Ba3TaTi2O9 in P4/mmm, +1.5% uniaxial strain along [110] by DFT (PBE) => strain energy 2.260 meV per atom, uniaxial tensile stress (negative in compression) 3.687 GPa
tetragonal TlGaBi₂ in P4̄m2 by DFT (PBEsol) (remark: without LO-TO splitting) => maximum zone-center phonon frequency (no LO-TO splitting) 86 cm-1
AlTaO4 in Pbcn, +0.8% biaxial strain in the (010) plane by DFT (PBEsol) => first-shell Al bond distance (max.) 1.919 Å, perpendicular strain ε⊥ along the (010) normal -0.633 %
AlN by DFT (PBE) => density 3.197 g/cm3, average nearest-neighbour interatomic distance 1.903 Å, lattice parameter a 3.130 Å, lattice constant c 5.018 Å, average Al-site bond length (4 nearest neighbors) 1.906 Å; vs measured: density 3.2 g/cm³ (hexagonal), a = 3.11, c = 4.965 Å (cph)
orthorhombic SiGe in Iba2, under biaxial strain of +3.6% in the (001) plane, other dimensions fixed by DFT (PBEsol) => average nearest-neighbour interatomic distance 2.418 Å, shortest Si nearest-neighbour distance 2.418 Å, first-shell Si bond distance (max.) 2.497 Å
trigonal VSn₂S₃Se₃ in P3m1 by revPBE => computed band-gap energy 0.00 eV
Pd by GFN1-xTB (tight binding) => Hill shear modulus 8.46 GPa, modulus of elasticity (Hill average) 24.92 GPa, single-crystal elastic constant C11 151.0 GPa, single-crystal elastic constant C12 148.4 GPa, single-crystal elastic constant C44 22.53 GPa, ν_VRH 0.472; vs measured: shear modulus 46.1 GPa (fcc), Young's modulus 115 GPa (fcc, 293 K, static), C11 227.1 GPa (cubic, single crystal), C12 176 GPa (fcc, 298 K), C44 70.77 GPa (single crystal, 220 K), Poisson's ratio 0.39 (fcc, 298 K, annealed)
rhombohedral Au₅Sb in R32 by DFT (PBE) (remark: doubtful) => lattice constant c 14.02 Å
monoclinic Li₅AgCl₆ in C2/m, +1% isotropic strain within the (010) plane by DFT-LDA => computed band-gap energy 3.53 eV
ScSb in Fm-3m, on the lattice of ScAs by DFT-LDA => near-Fermi-level density of states (DOS, window half-width ≈ 0.2 eV) 0.176 states/eV per atom, mean Fermi speed 7.967 10⁵ m/s
rhombohedral Na₂Cr₃TaO₈ in R3̄m by PBE+U => volume per atom 12.2 A^3/atom
rhombohedral Sn₂SSe in R3̄m by DFT (PBEsol) (remark: doubtful: it includes the strain energy of another functional's geometry) => ΔHf -0.44 eV per atom
trigonal Ga₂TeSe in P3m1, uniaxially strained by -0.8% along [112̄0] by MACE-MPA-0+D3(BJ) (machine-learned potential) => strain energy 0.338 meV per atom, uniaxial tensile stress (negative in compression) -0.508 GPa
cubic SiC₇ in P4̄3m, +2.4% isotropic strain within the (001) plane by GFN1-xTB (tight binding) => strain energy 17.84 meV per atom, mean biaxial stress (tension positive) 16.66 GPa
orthorhombic Na₅Cl₃Br₂ in Immm by DFT (PBEsol) => volume per atom 23.5 A^3/atom
InGa3Al2P6 in P3m1 by DFT (PBEsol) (remark: doubtful) => ε(0) 12.0
Ga2Al2PSb3 in P-4m2 by DFT (PBEsol) => volume per atom 26.7 A^3/atom
trigonal RuCoNiSi₆ in P3m1, +1% isotropic strain within the (101̄0) plane by DFT (PBEsol) => volume per atom 13.5 A^3/atom
alpha-Ta₂C by MS2 => near-Fermi-level density of states (DOS, window half-width ≈ 0.2 eV) 0.227 states/eV per atom
LiLaSn2O6 in I-42m by DFT (PBEsol) => volume per atom 12.6 A^3/atom
cubic Na₃P in Fm3̄m by PET-OMat-S (machine-learned potential) (remark: without LO-TO splitting) => maximum zone-center phonon frequency (no LO-TO splitting) 193 cm-1
monoclinic CsSrCl₃ in Cm by DFT (PBEsol) => electron band mass 0.41 m_e
trigonal TiSnO in P3m1 by WC (remark: doubtful: it includes the strain energy of another functional's geometry) => ΔHf -1.53 eV per atom
monoclinic Mg₃HgF₈ in C2/m by LAK (remark: doubtful: it includes the strain energy of another functional's geometry) => ΔHf -3.33 eV per atom
rhombohedral Cd₂BiCl in R3̄m by PET-OMat-S (machine-learned potential) => lowest optical phonon frequency at Γ (imaginary shown as negative) -52.75 cm-1
InGaSeTe in Cm by DFT-LDA => ΔHf -0.36 eV per atom
trigonal InScAl₂N₄ in P3m1 by PET-MAD-S 1.6 (machine-learned potential) => lowest optical phonon frequency at Γ (imaginary shown as negative) 88.34 cm-1
rhombohedral Rb₄Au₇Sn₂ in R3̄m, uniaxially strained by +0.75% along [0001] by DFT (PBEsol) => volume per atom 29.8 A^3/atom; vs measured: unstrained Rb4Au7Sn2 (R-3m): volume 29.88 Å³/atom (diffraction)
orthorhombic PdAu in Imm2 by EAM (force field) => volume per atom 15.8 A^3/atom
ScAsSe2Te, sheet, on the lattice of ScSbSe2Te by r2SCAN+D3(BJ) (remark: doubtful) => E_vac − E_VBM 5.11 eV
trigonal LiGaS₂ in P3m1 by DFT (PBEsol) => density 2.916 g/cm3, lattice parameter a 3.793 Å, lattice constant c 6.436 Å; vs measured: LiGaS2 (Pna21): density 2.94 g/cm³ (calculated X-ray density)
orthorhombic IrAuGe₂ in Pmn2₁ by PET-OMAD-S (machine-learned potential) => bulk modulus K 149 GPa